| Compound | Space group | System | Method | Theoretical smallest direct gap [eV] | experiment |
|---|---|---|---|---|---|
| La2 O1 S2 | - | (010) film, thickness t ≈ 8 Å (ordered-cell indices), Se substitution at the outermost S sites | PBEsol+D3(BJ) | 1.576 | - |
| UO3 | P212121 | (100) surface, 10.4 Å film | HSE06 | 3.684 | bulk UO3 (P21): band gap = 2.17 eV (experimental value quoted from Idriss) |